DFT results

GaB₂N₂As(010) surface in Cm, 4.5 Å thick by LDA => average nearest-neighbour interatomic distance 1.651 angstrom, geometric slab thickness excluding atomic radii 3.826 angstrom, shortest interatomic distance d_min 1.424 angstrom
LaAg2 in Fd-3m by vdW-DF-C09 => volume per atom 22 Å3/atom
OsPAs in Pmn2₁ by PBEsol => calculated largest eigenvalue gap in the neighborhood of the Fermi level 0.717 eV, calculated energy of the lowest unoccupied state relative to the highest occupied state 0.717 eV
zirconium titanate(100) surface in Pmn2₁, 3.9 Å thick by PBE => calculated band gap E_g 4.2 eV [measured: bulk ZrTiO4 (alloy, Pbcn): band gap = 3.65 eV (diffuse reflectance at room temperature)]